{"compound": "PbSeSnTe", "space_group": "P4/mmm", "system": "ε_biax = -3% in the (001) plane", "method": "SCAN", "volume per atom [A^3/atom]": 29}
{"compound": "GaO4ScZn", "space_group": "R3m", "system": "lattice fixed to that of InGaZnO4", "method": "DFT-PBE", "remark": "doubtful", "direction-averaged hole mass mh (harmonic mean) [m0]": 1.241}
{"compound": "rock salt aluminium nitride", "system": "ε_biax = -1.6% in the (111) plane", "measured": "AlN (F-43m): smallest direct gap = 5.93 eV (film, spectroscopic ellipsometry)", "method": "PBE+D2", "calculated min. direct gap [eV]": 5.957}
{"compound": "CuZn", "space_group": "Pm-3m", "system": "lattice fixed to that of AuZn", "method": "DFT-PBEsol", "remark": "without LO-TO splitting", "maximum zone-center phonon frequency (no LO-TO splitting) [cm^-1]": 115}
{"compound": "GeS6TaV", "system": "two-dimensional structure", "method": "DFT (LDA)", "average nearest-neighbor distance [Å]": 2.362, "geometric thickness (center to center of the outermost atoms) [Å]": 2.746, "a [Å]": 5.893, "⟨d⟩ from the Ge site to its 6 NNs [Å]": 2.420}
{"compound": "BaF2", "space_group": "Fm-3m", "system": "on the lattice of SrF2", "measured": "unstrained BaF2 (fluorite, Fm-3m): smallest direct gap = 11.0 eV (single crystal, Γ15-Γ1 interband transition, above exciton peak, reflection spectra)", "method": "GW (G0W0@PBE)", "calculated min. direct gap [eV]": 10.56}
{"compound": "In2GaP3", "space_group": "I-4m2", "method": "PET-MAD-S 1.6 (machine-learned potential)", "E_f [eV atom⁻¹]": -0.4}
{"compound": "zinc blende indium monophosphide", "space_group": "F-43m", "system": "shear strain of +3.6% between the [110] and [001] directions", "method": "Vashishta (force field)", "wavenumber of the lowest-lying optical phonon at the Brillouin zone centre (negative if imaginary) [cm^-1]": 315.8}
{"compound": "alpha-cristobalite SiO2", "space_group": "P41212", "system": "at 8 GPa", "method": "DFT-PBEsol", "volume change [%]": -26.07}
{"compound": "S4WZr", "space_group": "P-6m2", "method": "PBE+D3(BJ)", "E_f [eV atom⁻¹]": -1.1}
{"compound": "GeO3Sn", "space_group": "Amm2", "system": "under 2.5 GPa pressure", "method": "rSCAN", "calculated min. direct gap [eV]": 3.044}
{"compound": "As4Cr3Mo", "space_group": "P2/m", "method": "DFT-PBEsol", "E_f [eV atom⁻¹]": -0.1}
{"compound": "AlC2InTa4", "space_group": "P-6m2", "method": "DFT-r2SCAN", "remark": "doubtful: it includes the strain energy of another functional's geometry", "E_f [eV atom⁻¹]": -0.5}
{"compound": "LaScO3 (lanthanum scandium oxide)", "space_group": "R-3c", "system": "lattice fixed to that of LaAlO3", "method": "DFT-PBEsol", "average nearest-neighbor distance [Å]": 1.999, "⟨d⟩ from the Sc site to its 6 NNs [Å]": 1.940}
{"compound": "AlInN4Sc2", "space_group": "P4/mmm", "method": "rSCAN", "direction-averaged hole mass mh (harmonic mean) [m0]": 0.340}
{"compound": "Al2O6SrTi", "space_group": "R32", "method": "vdW-DF", "volume per atom [A^3/atom]": 11}
{"compound": "NbSi4Ti", "space_group": "F222", "system": "ε_biax = -1.5% in the (001) plane", "method": "DFT-PBEsol", "density of electronic states g(E) within roughly 0.2 eV on either side of the Fermi level [states/eV per atom]": 0.264, "energy difference ΔE with respect to the unstrained lattice [meV/atom]": 8.031, "mean in-plane stress σ∥ (positive = tensile) [GPa]": -6.034}
{"compound": "CoCuAl2", "space_group": "P4/mmm", "system": "at 4 GPa", "method": "DFT-PBE", "volume per atom [A^3/atom]": 12}
{"compound": "PbTiO3 (lead(II) titanate)", "space_group": "Pm-3m", "system": "lattice fixed to that of PbSnO3", "method": "DFT-HSE06", "calculated bandgap [eV]": 2.7}
{"compound": "Co", "space_group": "Fm-3m", "measured": "Co (cubic close-packed (fcc), nanocrystalline, Fm-3m): ordered moment = 1.8 μB (film, 21.6 nm, for Co, 300 K, SQUID magnetometry)", "method": "DFT-PBEsol", "density of electronic states g(E) within roughly 0.2 eV on either side of the Fermi level [states/eV per atom]": 1.190, "average electron speed at the Fermi level [10⁵ m/s]": 3.688, "spin polarization near the Fermi level [%]": -73.49, "max. atomic spin moment ms [μ_B]": 1.680}
{"compound": "Cl2HfP2Zr", "system": "two-dimensional structure", "method": "DFT-PBEsol", "remark": "doubtful", "ionisation energy [eV]": 6.6}
{"compound": "CoAgAl", "space_group": "P3m1", "system": "on the lattice of CoCuAl", "method": "PBE+D2", "total magnetic moment per atom [μB/atom]": 0.3}
{"compound": "AuBiSSe", "space_group": "R3m", "method": "DFT-r2SCAN", "remark": "doubtful: it includes the strain energy of another functional's geometry", "E_f [eV atom⁻¹]": -0.1}
{"compound": "Ge2HfO8Zr", "space_group": "I-4", "method": "DFT-PBE", "total (electronic + ionic) dielectric constant": 19}
{"compound": "VNiCu", "space_group": "Imm2", "method": "DFT-PBEsol", "volume per atom [A^3/atom]": 11}
{"compound": "HfO10Zr4", "space_group": "I4/m", "system": "ε_biax = +0.5% in the (100) plane", "method": "SevenNet-l3i5 (machine-learned potential)", "volume per atom [A^3/atom]": 11}
{"compound": "TiVCr2C2", "space_group": "P4mm", "method": "DFT (LDA)", "remark": "doubtful: it includes the strain energy of another functional's geometry", "E_f [eV atom⁻¹]": -0.5}
{"compound": "S2SeSn4Te", "space_group": "Pm", "system": "ε_biax = +1% in the (100) plane", "method": "rev-vdW-DF2", "maximum first-shell S–neighbour separation r_max [Å]": 2.725, "strain perpendicular to the (100) plane [%]": -1.181}
{"compound": "Hg3Zn3S5Te", "space_group": "P3m1", "method": "DFT-PBE", "volume per atom [A^3/atom]": 25}
{"compound": "FeP2S6V", "space_group": "C2", "method": "DFT-HSE06", "calculated bandgap [eV]": 2.3}
{"compound": "TlP (thallium phosphide)", "system": "two-dimensional structure", "method": "HSEsol", "calculated bandgap [eV]": 0.0}
{"compound": "Ir5Y", "space_group": "P6/mmm", "method": "DFT (LDA)", "remark": "doubtful: it includes the strain energy of another functional's geometry", "E_f [eV atom⁻¹]": -0.2}